Simulation summary

With r²SCAN, we obtain for NaLi3Pt2Bi2 (Amm2) a calculated density of 9.75 g cm⁻³, a cohesive energy (E_coh) of 3.20 eV atom⁻¹ and a total density of states (TDOS) at EF of 0.31 per eV per atom.

Calculations on Sc3Sn2 (Pnma, #62) with r²SCAN (remark: the magnetic order is undecided) yield a largest atom-resolved magnetic moment of 0.18 μB, a μ0M of 0.07 T, a Fermi-level spin polarization magnitude of 31 % and an energy gain of the FM state over the most stable alternative spin configuration of 1 meV per magnetic atom.

Calculations on HfOs2 (P63/mmc) with r²SCAN yield a shear modulus of 97.5 GPa and a Young's modulus (Y) of 263 GPa.

Experimentally, K2SiF6 (Fm-3m) has an optical gap of 9.6 eV (powder, 7.3 K, exciton peak in synchrotron VUV luminescence excitation spectrum) and a density of 2.668 g/cm³ (hieratite, measured specific gravity). Calculations on cubic K2SiF6 (Fm-3m, #225) with HSE yield a calculated minimum vertical gap between the valence and conduction bands of 9.59 eV, a calculated density of 2.66 g cm⁻³ and an energy relative to competing phases of -64 meV per atom.

Calculations on TlScSnS3 (P3m1, #156) with r²SCAN yield an atomic volume of 24 Å3/atom.

Calculations on SrCrSi2O6 (C2/c, #15) with r²SCAN yield a largest atom-resolved magnetic moment of 3.13 μB, a μ0M of 0.00 T and an energy gain of the FM state over the most stable alternative spin configuration of -17 meV per magnetic atom.

Calculations on ordered MnRh2Se1.5S2.5 (Pm, #6) with r²SCAN yield a largest atom-resolved magnetic moment of 4.18 μB, a μ0M of 0.00 T and an energy gain of the FM state over the most stable alternative spin configuration of -43 meV per magnetic atom.

Calculations on RbMgSiSe3 (Cm, #8) with r2SCAN+rVV10 yield an atomic volume of 27 Å3/atom.

Calculations on YInTe2 (R-3m, #166) with r²SCAN yield a bulk modulus of 32 GPa.

Calculations on Y2In3Pb3 (Pmmm, #47) with r²SCAN yield a calculated density of 8.89 g cm⁻³, an energy relative to competing phases of 18 meV per atom, a cohesive energy (E_coh) of 3.42 eV atom⁻¹ and a total density of states (TDOS) at EF of 0.42 per eV per atom.

Calculations on FeBe2Al2 (I4/mmm, #139) with GGA-PBE yield a calculated density of 3.57 g cm⁻³, an energy relative to competing phases of 386 meV per atom, a cohesive energy (E_coh) of 3.73 eV atom⁻¹ and a total density of states (TDOS) at EF of 0.40 per eV per atom.

Calculations on PdRhSe2I2 (C2/m, #12) with r2SCAN+rVV10 yield an exfoliation energy (E_exf) of 14.8 meV Å⁻².

Calculations on half-Heusler ZrRhBi with r2SCAN+D4 yield an atomic volume of 22 Å3/atom.

Calculations on LuAlSe3 (Pnma) with r2SCAN+rVV10 yield an atomic volume of 27 Å3/atom.

Calculations on scheelite LiYF4 with r2SCAN+rVV10 yield a net magnetic moment μ of 0.0 Bohr magnetons per atom.

With r²SCAN, we obtain for NaLa(O2)2 (I-42d, #122) an atomic volume of 15 Å3/atom.